CsK$_{2}$La$_{3}$S$_{6}$ [C2/m, monoclinic] | PET-OMAD-S (machine-learned potential) | bulk modulus K 38 GPa
silver aluminum sulfide [P3m1, trigonal] | MACE-MPA-0 (machine-learned potential) | volume per atom 18.8 Å³ per atom [measured: volume = 18.14 Å³/atom (diffraction)]